Q: What does DFT (LDA) give for In₃Ge₂ [C2/m] (keeping the In₃Sn₂ lattice)?
A: The density of states N(E) averaged over approximately E_F ± 0.2 eV is 0.496 states/eV per atom.

Q: What does DFT-PBE give for PtNiAl₂ [Pmn2₁] (-3% (100) biaxial strain, out-of-plane dimension fixed)?
A: The density of states N(E) averaged over approximately E_F ± 0.2 eV is 0.328 states/eV per atom, the E(ε) − E(0) is 25.37 meV atom⁻¹ and the ⟨σ_∥⟩ (tension positive) is -10.52 GPa.

Task: estimate the DFT-r2SCAN result for Cu2AuCl3 [P-3m1] (remark: doubtful).
Answer: density of states N(E) averaged over approximately E_F ± 0.2 eV 0.171 states/eV per atom

Q: What does DFT-PBEsol give for Ca2N [R-3m] (at 1.5 GPa)?
A: The density of states N(E) averaged over approximately E_F ± 0.2 eV is 0.289 states/eV per atom, the ⟨v_F⟩ is 4.788 10⁵ m/s, the ħω_p (directional average) is 2.750 eV, the ħω_p,ab is 3.292 eV, the free-carrier plasma energy in the c direction is 1.005 eV and the directionally averaged resistivity–mean free path product is 31.15 10⁻¹⁶ Ω m².
In the lab, Ca2N (R-3m) at ambient pressure shows a plasma energy of 2.78 eV (Drude-Lorentz fit to reflectivity).

Q: What does DFT-PBE give for Si₂CGe [Pmn2₁] (-0.75% biaxial strain parallel to (001))?
A: The density of states N(E) averaged over approximately E_F ± 0.2 eV is 0.116 states/eV per atom and the ⟨σ_∥⟩ (tension positive) is -1.619 GPa.

Q: What does PW91 give for In₂GaNAs₂ [Imm2]?
A: The density of states N(E) averaged over approximately E_F ± 0.2 eV is 0.080 states/eV per atom.

Q: What does r²SCAN+D3(BJ) give for InGaPBi [P3m1] (remark: doubtful)?
A: The density of states N(E) averaged over approximately E_F ± 0.2 eV is 0.224 states/eV per atom.

Task: estimate the DFT-r2SCAN result for LiCaGa [P6̄m2] (keeping the LiCaSn lattice) (remark: doubtful).
Answer: density of states N(E) averaged over approximately E_F ± 0.2 eV 0.747 states/eV per atom

Task: estimate the DFT (LDA) result for NaCl-type ZrB [Fm-3m] (on the lattice of ZrC).
Answer: density of states N(E) averaged over approximately E_F ± 0.2 eV 0.507 states/eV per atom and ⟨v_F⟩ 6.998 10⁵ m/s

Q: What does DFT-r2SCAN give for Tl₃Al [P4/mmm]?
A: The density of states N(E) averaged over approximately E_F ± 0.2 eV is 0.425 states/eV per atom.

Task: estimate the DFT-r2SCAN result for FeCoAu [Pmm2].
Answer: density of states N(E) averaged over approximately E_F ± 0.2 eV 0.666 states/eV per atom, spin polarization around the Fermi energy -59.87 % and largest on-site spin moment 3.079 μ_B

Q: What does DFT-PBEsol give for CuNi [P4/mmm]?
A: The density of states N(E) averaged over approximately E_F ± 0.2 eV is 0.965 states/eV per atom, the spin polarization around the Fermi energy is -58.97 % and the largest on-site spin moment is 0.540 μ_B.

Task: estimate the DFT-PBEsol result for FeIrPtNi [P2/m] (remark: not the ground state).
Answer: density of states N(E) averaged over approximately E_F ± 0.2 eV 1.087 states/eV per atom, ⟨v_F⟩ 3.402 10⁵ m/s, spin polarization around the Fermi energy -26.53 % and largest on-site spin moment 2.754 μ_B

Task: estimate the DFT-PBEsol result for ScTaMo₂ [P2/m] (+2% biaxial strain parallel to (001)).
Answer: density of states N(E) averaged over approximately E_F ± 0.2 eV 1.038 states/eV per atom and ⟨v_F⟩ 3.892 10⁵ m/s

Task: estimate the WC result for LiLaGeP₂ [Pmmm] (remark: doubtful).
Answer: density of states N(E) averaged over approximately E_F ± 0.2 eV 0.291 states/eV per atom

Task: estimate the DFT-PBEsol result for Ti₂ZrMoC₄ [C2/m] (-0.5% biaxial strain parallel to (001)).
Answer: density of states N(E) averaged over approximately E_F ± 0.2 eV 0.344 states/eV per atom

Task: estimate the DFT-PBEsol result for Pb₂FeTaO₆ (lead iron tantalate) [P4/mmm] (shear strain of +3.6% between the [110] and [001] directions) (remark: not the ground state).
Answer: density of states N(E) averaged over approximately E_F ± 0.2 eV 0.306 states/eV per atom, spin polarization around the Fermi energy -45.84 %, largest on-site spin moment 3.254 μ_B, E(ε) − E(0) 3.599 meV atom⁻¹ and τ_shear 2.604 GPa
When unstrained Pb2FeTaO6 (alloy, R3m) is measured, the ordered moment is 3.08 μB (for Fe, 10 K, neutron powder diffraction).

Task: estimate the DFT-PBEsol result for Cu₂AsBr [R3m].
Answer: density of states N(E) averaged over approximately E_F ± 0.2 eV 0.344 states/eV per atom and ⟨v_F⟩ 5.052 10⁵ m/s

Task: estimate the DFT-PBE result for TaC [P63/mmc].
Answer: density of states N(E) averaged over approximately E_F ± 0.2 eV 0.425 states/eV per atom and ⟨v_F⟩ 6.221 10⁵ m/s

Task: estimate the DFT-PBEsol result for K₂Au₃ [Immm] (+3.6% biaxial strain parallel to (001)).
Answer: density of states N(E) averaged over approximately E_F ± 0.2 eV 0.208 states/eV per atom and ⟨σ_∥⟩ (tension positive) 4.063 GPa

Task: estimate the vdW-DF result for Mg4Ag3Au [Im-3m] (remark: doubtful).
Answer: density of states N(E) averaged over approximately E_F ± 0.2 eV 0.293 states/eV per atom

Task: estimate the optB88-vdW result for Ge₃C₂ [Cm] (+1.5% biaxial strain parallel to (001)).
Answer: density of states N(E) averaged over approximately E_F ± 0.2 eV 0.224 states/eV per atom

Q: What does SCAN give for YPd₂Si₂ [I4/mmm]?
A: The density of states N(E) averaged over approximately E_F ± 0.2 eV is 0.459 states/eV per atom.

Q: What does rev-vdW-DF2 give for Cd₃BN₃ [P4/mmm] (uniaxial strain ε = +1% along [100])?
A: The density of states N(E) averaged over approximately E_F ± 0.2 eV is 0.083 states/eV per atom.